PET-OMat-S (machine-learned potential) run on CuIr (P-6m2, no. 187) finished: Hill-averaged shear modulus G_H = 79.85 GPa, VRH Young's modulus = 213.9 GPa, elastic constant C11 = 400.4 GPa, elastic constant C12 = 192.5 GPa, elastic constant C13 = 124.1 GPa, elastic constant C33 = 337.2 GPa
PBE run on AlB2-type NbB2 (P6/mmm), at 4 GPa finished: density of states N(E) averaged over approximately E_F ± 0.2 eV = 0.346 states/eV per atom, average electron speed at the Fermi level = 8.157 10⁵ m/s
PBEsol run on CdTe, +1.2% equibiaxial strain in (001) finished: mean atomic volume = 35 A^3/atom; vs experiment: unstrained CdTe (F-43m): volume = 34.01 Å³/atom (diffraction)
PBEsol run on Ti3Ru2 (I4/mmm, no. 139) finished: mean atomic volume = 14 A^3/atom
PET-MAD-S 1.6 (machine-learned potential) run on AlIrWTi (F-43m, no. 216) finished: lowest ω_opt(Γ) (< 0 if imaginary) = 130.8 cm^-1
PBEsol run on gamma-ZrH (P42/mmc, no. 131), +0.75% [001]/[100] shear strain finished: calculated band gap E_g = 0.0 eV
PBEsol run on NbMo2 (P-3m1) finished: incompressibility = 247 GPa
PET-OMat-S (machine-learned potential) run on AlYN2 (P3m1, no. 156) finished: lowest ω_opt(Γ) (< 0 if imaginary) = 170.8 cm^-1
EAM (force field) run on D022 Al3Ti (I4/mmm, no. 139), -0.75% equibiaxial strain in (001) (remark: doubtful: it relaxed to a cell whose proportions differ from the given one's by over 8%) finished: strain-induced change in total energy = 0.949 meV/atom, average of the two in-plane principal stresses (tension taken as positive) = -1.237 GPa
PET-OMat-S (machine-learned potential) run on Al2NiRu (P4/mmm, no. 123) finished: mean atomic volume = 13 A^3/atom
PBEsol run on Be (P63/mmc, no. 194) finished: D_calc = 1.911 g/cc, average nearest-neighbour interatomic distance = 2.206 Å, length of lattice vector a = 2.253 Å, lattice constant c = 3.564 Å, mean distance between the beryllium site and the 12 closest atoms = 2.229 Å; vs experiment: density = 1.85 g/cm³ (α), a = 2.286, c = 3.583 Å (hcp, 291 K)
PBEsol run on CaO, under 12 GPa finished: effective mass of electrons = 0.52 m_0; vs experiment: CaO (phase not stated) at ambient pressure: electron mass = 0.5 m_e (700 K, Hall mobility)
PBEsol run on InF3 (R-3c) finished: incompressibility = 19 GPa
PET-MAD-S 1.6 (machine-learned potential) run on antifluorite Na2Te finished: average lattice thermal conductivity at 300 K = 3.688 W/mK, average κ_L at 300 K (isotopically pure) = 3.722 W/mK
PET-OMAD-S (machine-learned potential) run on AlIn2SbAs2 (I-4m2, no. 119) finished: mean atomic volume = 28 A^3/atom
HSE06@PBE run on rock-salt NaCl (Fm-3m) finished: calculated band gap E_g = 6.5 eV; vs experiment: band gap = 8.6 eV (NaCl structure)
PBEsol run on antiperovskite AlTi3C finished: polycrystalline Poisson's ratio ν (Hill average) = 0.227, longitudinal sound velocity v_l (polycrystalline) = 8.484 km/s, shear sound speed (polycrystalline) = 5.040 km/s, Debye temperature Θ_D from the average sound velocity = 686.0 K; vs experiment: Poisson's ratio = 0.25 (powder)
WC run on cubic BAs (F-43m), +3% biaxial strain in the (001) plane, other dimensions held finished: effective mass of electrons = 0.30 m_0
LAK run on pyrite-type MgTe2 finished: effective mass of electrons = 0.64 m_0
MACE-MPA-0 (machine-learned potential) run on half-Heusler AlLiSi, -1% equibiaxial strain in (110) finished: lowest ω_opt(Γ) (< 0 if imaginary) = 309.1 cm^-1
LDA run on Sc2ZnCd (Fm-3m) finished: shear sound speed (polycrystalline) = 2.629 km/s, Debye temperature Θ_D from the average sound velocity = 328.9 K, ΔE_mix vs. Pm-3m ScZn and Pm-3m ScCd = 27.07 meV/atom
WC run on NiHfGe (F-43m, no. 216), -2.4% equibiaxial strain in (001) finished: harmonic mean of the directional hole effective masses = 0.521 m_0, strain-induced change in total energy = 18.63 meV/atom, average of the two in-plane principal stresses (tension taken as positive) = -7.747 GPa
PBEsol run on ordered PbTe0.5S0.5 (P4/mmm, no. 123) finished: D_calc = 8.020 g/cc, average nearest-neighbour interatomic distance = 3.095 Å, average nearest-neighbor distance around Te (CN = 6) = 3.097 Å, average nearest-neighbor distance around S (CN = 6) = 3.097 Å
HSE06 run on SnGeSi4 (I-4m2, no. 119) finished: calculated band gap E_g = 0.9 eV
PBEsol run on Al4PN3 (R3m) finished: D_calc = 3.036 g/cc, average nearest-neighbour interatomic distance = 1.946 Å, length of lattice vector a = 3.218 Å, lattice constant c = 33.10 Å, mean distance between the nitrogen site and the 4 closest atoms = 1.933 Å
PBEsol run on alpha-LiFeO2-type InLiO2, -1% equibiaxial strain in (001) finished: lowest ω_opt(Γ) (< 0 if imaginary) = 119.2 cm^-1
PBEsol run on HgRb2O2 (I4/mmm, no. 139) finished: lowest ω_opt(Γ) (< 0 if imaginary) = 60.74 cm^-1, 300 K lattice thermal conductivity (LTC) transverse to the c axis = 1.508 W/mK
GLLB-SC run on NaNCO (R3m, no. 160), +2% equibiaxial strain in (0001) finished: calculated band gap E_g = 8.3 eV
PBEsol run on tetragonal perovskite TiPbO3 finished: elastic constant C33 = 43.53 GPa, elastic constant C44 = 54.51 GPa, polycrystalline Poisson's ratio ν (Hill average) = 0.259, longitudinal sound velocity v_l (polycrystalline) = 4.022 km/s, shear sound speed (polycrystalline) = 2.294 km/s, Debye temperature Θ_D from the average sound velocity = 325.3 K; vs experiment: C33 = 70 GPa (single crystal, Brillouin scattering), C44 = 71 GPa (single crystal, Brillouin scattering), Poisson's ratio = 0.2 (perovskite, ceramic, approximate), Debye temperature = 337 K (polycrystal, calorimetric, specific heat)
PET-OMAD-S (machine-learned potential) run on rock-salt PbSe (Fm-3m), at 2 GPa finished: mean atomic volume = 27 A^3/atom; vs experiment: PbSe (Fm-3m) at ambient pressure: volume = 28.71 Å³/atom (diffraction)
HSE06 run on half-Heusler PdTiGe finished: calculated band gap E_g = 1.0 eV
PBEsol run on ordered Mg0.5Zn0.5O (R-3m, no. 166), +1.6% strain along the [1-100] axis, no transverse cell relaxation finished: lowest ω_opt(Γ) (< 0 if imaginary) = 151.0 cm^-1